DFT results

Crystal	Symmetry	System	Functional	Remark	Result	measured
AgAuB4C4	P2/m	-	PBE	-	lattice constant a 4.655 Å; lattice constant b 2.740 Å; lattice constant c 9.251 Å; density 5.576 g/cm³; mean distance to the nearest neighbour 1.690 Å; β of the conventional cell 90.22 °	-
CaMgMn2Bi4	Pmm2	-	PBEsol	-	lattice constant a 4.428 Å; lattice constant b 4.434 Å; lattice constant c 10.15 Å; density 8.418 g/cm³; mean distance to the nearest neighbour 2.979 Å	-
Co2AgCu2	R-3m	+2.4% equibiaxial strain in (0001), other strain components zero	PW91	-	calculated band gap 0.0 eV	-
PbGeSi4N8	R3m	-	PET-OMAD-S (machine-learned potential)	-	bulk modulus 241 GPa	-
Pd6Ge2Si	P-6	-3.6% equibiaxial strain in (0001), other strain components zero	r2SCAN	-	mean distance to the nearest neighbour 2.438 Å; shortest distance from Si to its first shell of neighbours 2.371 Å; longest distance from Si to its first shell of neighbours 2.550 Å	-
NiZnGa4	C2/m	biaxially strained by -2.25% in the (001) plane	LAK	-	density of states within about 0.2 eV of the Fermi level 0.302 states/eV per atom	-
ferruccite (sodium tetrafluoroborate)	-	-	HSE06@PBE	-	calculated band gap 10.3 eV	-
In2Ga2P3Sb	P3m1	-	rev-vdW-DF2	-	formation energy -0.1 eV/atom	-
Ga5InN6	P3m1	biaxially strained by +1% in the (0001) plane	GFN1-xTB (tight binding)	-	volume 14 Å³/atom	-
cinnabar (HgS)	P3221	-	PBE+D4	-	mean electron effective mass 0.69 m_e	HgS (sphalerite, F-43m): electron mass 0.045 m_e
Cd2LiGe	F-43m	pressure: 4.5 GPa	PBEsol	-	density of states within about 0.2 eV of the Fermi level 0.383 states/eV per atom; mean Fermi velocity 9.391 10⁵ m/s	-
lead titanate	R3m	-	PBEsol	-	volume 12 Å³/atom	PbTiO3 (P4mm): volume 12.67 Å³/atom (158 K, diffraction)
MgCdTe2	R3m	-	PBEsol	-	volume 34 Å³/atom	-
Hf3CN2	P2/m	biaxially strained by +3% in the (100) plane	PBE	-	density of states within about 0.4 eV of the Fermi level 0.270 states/eV per atom	-
half-Heusler IrMnSb	F-43m	+2.25% biaxial strain in the (111) plane	PBEsol	-	lattice constant a 6.076 Å; density 10.94 g/cm³; mean distance to the nearest neighbour 2.588 Å; shortest distance from Mn to its first shell of neighbours 2.576 Å; longest distance from Mn to its first shell of neighbours 2.649 Å; strain normal to the (111) plane -2.305 %	unstrained IrMnSb (C1_b half-Heusler, F-43m): a = 6.164 Å (298 K)
Ta2NbN3	P-62m	-	rSCAN	-	calculated band gap 0.0 eV	-
Ni3Sb2PCl	C2	uniaxial [001] strain of -2%	rev-vdW-DF2	-	density of states within about 0.4 eV of the Fermi level 0.515 states/eV per atom	-
silicon clathrate VIII	-	pressure: 2 GPa	SCC-DFTB (tight binding)	-	volume 22 Å³/atom	Si (Fd-3m) at ambient pressure: volume 20.02 Å³/atom (diffraction)
Ga4TeSe2S	P3m1	biaxially strained by -1.2% in the (0001) plane	RPBE+D3	-	volume 26 Å³/atom	-
half-Heusler ScPdSb	-	-	PBEsol	-	volume 21 Å³/atom	-
ZnAl	Pm-3m	lattice fixed to that of ZnRh	PET-OMat-S (machine-learned potential)	-	elastic constant C11 108.3 GPa; elastic constant C12 140.7 GPa; elastic constant C44 41.07 GPa	-
C14 ScMn2	-	-	PET-OMat-S (machine-learned potential)	-	formation energy -0.2 eV/atom	-
Ni3SO6	R3	biaxially strained by +1.5% in the (0001) plane	PBE	not the ground state	strain normal to the (0001) plane -0.748 %	-
MgHfH3	Cmcm	-	SCAN	doubtful: the k-mesh, or the interpolation on it, may be too coarse	density of states within about 0.2 eV of the Fermi level 0.221 states/eV per atom	-
TaN	P63mc	-	r2SCAN	doubtful	mean Fermi velocity 2.539 10⁵ m/s	-
TiYAl2O6	P4/mmm	at 20 GPa	PBEsol	-	density of states within about 0.2 eV of the Fermi level 0.259 states/eV per atom; spin polarisation near the Fermi level 98.21 %; largest spin moment on one atom 0.952 μB	-
cubic zirconia	-	-	GW (G0W0 from PBE)	-	calculated band gap 4.7 eV	band gap 5.8 eV (cubic fluorite, indirect)
NaAsNBr	R3m	lattice fixed to that of NaAsNCl	r2SCAN+D3(BJ)	-	calculated smallest direct gap 1.821 eV	-
KLaPdO3	C2/m	biaxially strained by -0.8% in the (010) plane	PBE	-	longest distance from Pd to its first shell of neighbours 2.077 Å; strain normal to the (010) plane 0.329 %	-
Pb2HfZrO6	P4/mmm	pressure: 4 GPa	PBE	-	lattice constant a 4.137 Å; lattice constant c 8.276 Å; density 9.146 g/cm³; mean distance to the nearest neighbour 2.235 Å; shortest distance from O to its first shell of neighbours 2.056 Å; longest distance from O to its first shell of neighbours 2.082 Å	-
half-Heusler titanium nickel tin	-	biaxially strained by +0.75% in the (001) plane	SevenNet-0+D3(BJ) (machine-learned potential)	-	volume 17 Å³/atom	unstrained TiNiSn (F-43m): volume 17.44 Å³/atom (diffraction)
BaYMn2O5	P4/mmm	-	PET-OMat-S (machine-learned potential)	not the ground state	bulk modulus 114 GPa	-